Computed values

- trigonal anhydrous potassium alum (P-3): GGA-PBE volume 14 Å^3/atom [lab value: KAl(SO4)2 (P321): volume 12.72 Å³/atom (diffraction)]
- rhombohedral Li-Pd-Pb compound Li$_{8}$Pd$_{9}$Pb$_{3}$ (R-3m): GGA-PBE volume 18 Å^3/atom
- MnFeGaO4 (Imma): r²SCAN volume 11 Å^3/atom
- orthorhombic Ti-Mn-Sn compound TiMnSn (Cmmm): r²SCAN volume 18 Å^3/atom